L12 Ni3Ge, at 6 GPa by PET-OMAD-S (machine-learned potential) (remark: without LO-TO splitting) → highest phonon wavenumber at q = 0 (without LO–TO splitting) 309 cm^-1
Mn3Co3GaGe in P4mm, +2% uniaxial strain along [001] by DFT (PBEsol) → average strain perpendicular to the loading direction -0.853 %
YSc3InN5 in Cmcm by PET-OMat-S (machine-learned potential) → E_form -1.4 eV/atom
FeIr2Ni in P-6m2, on the lattice of FeCo2Ni by DFT (PBEsol) → average nearest-neighbor distance ⟨d_NN⟩ 2.444 angstrom, mean Ir-site bond distance (CN = 12) 2.460 angstrom
CoIn3 in P4_2/mnm by SevenNet-l3i5 (machine-learned potential) → mean atomic volume 21 A^3/atom [expt.: volume 20.70 Å³/atom (diffraction)]
NaBrF in I4/mmm by PET-MAD-S 1.6+D3(BJ) (machine-learned potential) (remark: doubtful: the cell is unstable against strain in DFT) → second-order elastic constant C11 70.16 GPa, second-order elastic constant C12 6.10 GPa, second-order elastic constant C13 9.73 GPa, second-order elastic constant C33 89.11 GPa, second-order elastic constant C44 -6.76 GPa
ordered InP0.5As0.5 in P-4m2, +3% uniaxial strain along [001] by DFT (PBEsol) (remark: without LO-TO splitting) → highest phonon wavenumber at q = 0 (without LO–TO splitting) 289 cm^-1
GaAlP2 in P-4m2 by DFT (PBEsol) → minimum optical phonon frequency ω_min at the Γ point (imaginary modes negative) 116.5 cm^-1, mean high-frequency relative permittivity 9.457, direction-averaged n(0) 3.075
Eu2Nd3Ge3C in P6_3/mcm by PBE+U → mean atomic volume 26 A^3/atom
ScAlAs2 in P3m1 by DFT-LDA → second-order elastic constant C13 54.85 GPa, second-order elastic constant C33 95.46 GPa, second-order elastic constant C44 8.34 GPa, Poisson's ratio (Hill) 0.400, longitudinal wave velocity of the polycrystalline aggregate 4.765 km/s, transverse acoustic velocity v_T in polycrystalline form 1.947 km/s
ordered Cd0.5Hg0.5Te in Pmc2_1 by DFT (PBEsol) → mean atomic volume 34 A^3/atom
ordered HgBr0.5I0.5 in I4mm, +2% biaxial strain in the (110) plane by SevenNet-0 (machine-learned potential) → mean atomic volume 39 A^3/atom
GaN (gallium nitride) in P-6m2 by vdW-DF-C09 (remark: doubtful: it relaxed to a cell whose proportions differ from the given one's by over 8%) → second-order elastic constant C33 62.89 GPa, second-order elastic constant C44 24.74 GPa
Bi2As2Se3TeS2, 2D form by DFT (PBEsol) → ionisation energy 5.5 eV
D019 Ti3Ga, -1.5% biaxial strain in the (0001) plane by r2SCANh → calculated E_g 0.0 eV
α-germanium by PBE+SOC (remark: without LO-TO splitting) → highest phonon wavenumber at q = 0 (without LO–TO splitting) 263 cm^-1 [expt.: highest zone-centre phonon 301 cm⁻¹ (Raman spectroscopy)]
CuPt-ordered GaAs0.5Sb0.5 in R3m, -1% uniaxial strain along [0001] by DFT (PBE) → near-Fermi-level density of states (DOS, window half-width ≈ 0.2 eV) 0.029 states/eV per atom, strain energy per atom 1.170 meV per atom, uniaxial stress (tension positive) -1.045 GPa
Sr2PH in P3m1 by HSE06 hybrid DFT → calculated E_g (direct) 2.302 eV
NbWMo2 in P2/m by DFT-LDA → near-Fermi-level density of states (DOS, window half-width ≈ 0.2 eV) 0.463 states/eV per atom, average Fermi velocity 7.541 10⁵ m/s
MgHfZr2 in Pmm2 by PET-MAD-S 1.6 (machine-learned potential) → isotropic shear modulus μ (Hill approximation) 28.89 GPa, polycrystalline Young's modulus (Hill) 76.24 GPa, Poisson's ratio (Hill) 0.319, longitudinal wave velocity of the polycrystalline aggregate 3.910 km/s, transverse acoustic velocity v_T in polycrystalline form 2.014 km/s, Θ_D (elastic) 238.0 K
AlB5N3P3 in Amm2 by DFT (PBE) (remark: doubtful: it includes the strain energy of another functional's geometry) → E_form -0.1 eV/atom
Al2AsSb in P-4m2, on the lattice of Ga2AsSb by r2SCAN meta-GGA → second-order elastic constant C33 102.0 GPa, second-order elastic constant C44 48.54 GPa, Poisson's ratio (Hill) 0.263, longitudinal wave velocity of the polycrystalline aggregate 5.413 km/s, transverse acoustic velocity v_T in polycrystalline form 3.068 km/s, Θ_D (elastic) 344.1 K
rutile SnO2 in P42/mnm, -0.75% biaxial strain in the (110) plane by GLLB-SC → m_e* 0.26 mₑ [expt.: unstrained SnO2 (P42/mnm): electron mass 0.3 m_e (density-of-states)]
Sr2TiNbO6 in I4/m, +1.5% biaxial strain in the (001) plane by DFT (PBEsol) → lattice parameter a 5.663 angstrom, c 7.872 angstrom, ρ 5.420 g/cc, average nearest-neighbor distance ⟨d_NN⟩ 2.127 angstrom, shortest Ti–X distance (X in the first shell) 1.953 angstrom, maximum distance from Ti to its first-shell neighbors 1.998 angstrom
Cu3Ni in I4/mmm, +1% uniaxial strain along [100] by DFT (PBEsol) → mean atomic volume 11 A^3/atom
ordered Si0.5Ge0.5 in Pnma, +1% uniaxial strain along [010] by DFT (PBE) → mean atomic volume 22 A^3/atom
Cs3FeF5 in P4/mbm by r2SCAN meta-GGA → net magnetic moment μ 0.4 μ_B/atom
Sr6CN2Te in P4/mmm, at 3 GPa by DFT (PBEsol) → volume change -5.410 %
Ga4Al2P3Sb3 in P-4m2, -1.2% uniaxial strain along [110] by DFT (PBE) → strain energy per atom 0.821 meV per atom, uniaxial stress (tension positive) -0.812 GPa
LiBiMoO6 in Imma by r2SCAN meta-GGA → E_form -1.5 eV/atom
zinc-blende aluminum nitride by PET-MAD-S 1.6+D3(BJ) (machine-learned potential) → total energy per atom referenced to the wurtzite (B4) structure 12.65 meV per atom
PbSnO2 in Pma2, +2% biaxial strain in the (001) plane by rev-vdW-DF2 → orientationally averaged effective hole mass (harmonic average) 1.264 mₑ, strain energy per atom 3.628 meV per atom, half-trace of the in-plane stress tensor (compression negative) 1.714 GPa